Computed values

Calculations on chalcopyrite-type P2SiZn with mBJ yield an electron effective mass m* of 0.38 mₑ. Experiment gives it an electron mass of 0.4 m_e (single crystal).

Calculations on Bi2S3 [Pccn] with revTPSS yield an electron effective mass m* of 0.34 mₑ. In experiments on Bi2S3 (Pnma), the electron mass is 0.76 m_e (polycrystal, 3.4e+19 carriers per cm³, 295 K).

With rVV10, we obtain for orthorhombic C6H2Br2N2O [P2_12_12_1] an electron effective mass m* of 4.08 mₑ.

With DFT-r2SCAN, we obtain for trigonal AlAsIn5P5 [P3m1] an electron effective mass m* of 0.09 mₑ.

Calculations on rhombohedral Cd4O5Zn [R3m] with AK13 yield an electron effective mass m* of 0.20 mₑ.

Calculations on trigonal STe2Zn3 [P3m1] (+1% [1-100] uniaxial strain) with DFT-r2SCAN yield an electron effective mass m* of 0.17 mₑ.

With DFT-PBEsol, we obtain for orthorhombic CaP2SrZn [Cmc2_1] an electron effective mass m* of 0.32 mₑ.

Calculations on cubic Au3La3Sb4 [I-43d] with LMBJ (remark: doubtful) yield an electron effective mass m* of 0.40 mₑ.

Calculations on tetragonal BrO4Sc3 [P4/mmm] with DFT-r2SCAN yield an electron effective mass m* of 0.99 mₑ.

Calculations on orthorhombic Lu2O7TaY [Cmcm] (under biaxial strain of +2.25% in the (001) plane) with DFT-r2SCAN yield an electron effective mass m* of 1.15 mₑ.

With DFT-PBEsol, we obtain for tetragonal Br4Cs2H2S [I4/mmm] an electron effective mass m* of 0.53 mₑ.

With HSE06+D3, we obtain for C28H24N2O4Te4 [P-1] an electron effective mass m* of 0.85 mₑ.

Calculations on triclinic C26H8Br2F14N2O4 [P-1] (at 0.5 GPa) with DFT (LDA) yield an electron effective mass m* of 2.29 mₑ.

With DFT-PBEsol, we obtain for orthorhombic GeO4Pb2 [Pnma] (remark: doubtful) an electron effective mass m* of 0.49 mₑ.

Calculations on rhombohedral BaBiBrCa [R-3m] with WC yield an electron effective mass m* of 0.21 mₑ.

With TASK, we obtain for trigonal B2CaF2O3 [P31m] (at the lattice parameters of SrB2O3F2) (remark: doubtful) an electron effective mass m* of 5.04 mₑ.

Calculations on rhombohedral B2O6PtSr [R-3] (under biaxial strain of -1.2% in the (0001) plane) with DFT-HSE06 yield an electron effective mass m* of 1.85 mₑ.

Calculations on tetragonal CuFSSr [P4/nmm] with MS2 yield an electron effective mass m* of 0.35 mₑ.

Calculations on tetragonal AlCd2CuTe4 [I-42m] with DFT-r2SCAN yield an electron effective mass m* of 0.11 mₑ.

Calculations on orthorhombic AuLaO2 [Pnnm] (under biaxial strain of +1.5% in the (010) plane) with DFT-r2SCAN yield an electron effective mass m* of 0.44 mₑ.

Calculations on tetragonal In3N7Sc4 [I4/mmm] (under biaxial strain of +1% in the (001) plane) with DFT-r2SCAN yield an electron effective mass m* of 0.36 mₑ.

With MS0, we obtain for Ag4Ga4S6TeSe [P1] an electron effective mass m* of 0.15 mₑ.

Calculations on tetragonal GaHf2O6Rb [P4/mmm] (under biaxial strain of +3% in the (110) plane) with DFT-PBEsol yield an electron effective mass m* of 0.44 mₑ.

With DFT-r2SCAN, we obtain for monoclinic Mg2O4S [P2/c] (remark: doubtful) an electron effective mass m* of 0.57 mₑ.

Calculations on orthorhombic Ge3O8Ru [Immm] with DFT-r2SCAN (remark: doubtful) yield an electron effective mass m* of 2.28 mₑ.

Calculations on triclinic GaInSe3TeZn [P1] (P1 chemical order, 67% hetero-pairs) with DFT-PBEsol yield an electron effective mass m* of 0.12 mₑ.

Calculations on CsGeTaS5 [P-1] (at 1 GPa) with DFT-r2SCAN (remark: doubtful) yield an electron effective mass m* of 0.49 mₑ.

Calculations on tetragonal BaLa2MgS5 [I4/mcm] (-1% [110] uniaxial strain) with DFT-PBEsol yield an electron effective mass m* of 0.46 mₑ.

Calculations on trigonal CsKSeTe [P3m1] with DFT-r2SCAN yield an electron effective mass m* of 0.37 mₑ.

With DFT (LDA), we obtain for tetragonal I6K2Te [I4/m] (at the lattice parameters of K2TeAt6) an electron effective mass m* of 0.64 mₑ.

With DFT-PBEsol, we obtain for orthorhombic As3I2NaO4 [Amm2] (at 8 GPa) an electron effective mass m* of 0.31 mₑ.

With DFT-PBEsol, we obtain for trigonal CaCu2Se2 [P-3m1] (at the lattice parameters of CaCu2S2) an electron effective mass m* of 0.15 mₑ.